With GGA-PBEsol, we obtain for YSc2InN4 in Pmm2 a V/N of 12.3 Å³/atom.
Calculations on Zn6Se5Te in P3m1 with r²SCAN yield a V/N of 23.7 Å³/atom.
Calculations on BiSbSeTe2 in Cm with r²SCAN+D3(BJ) yield a V/N of 32.1 Å³/atom.
With PBE+D3(BJ), we obtain for CrO3 in Ama2 a V/N of 14.6 Å³/atom. Measurements on it find a volume of 14.71 Å³/atom (diffraction).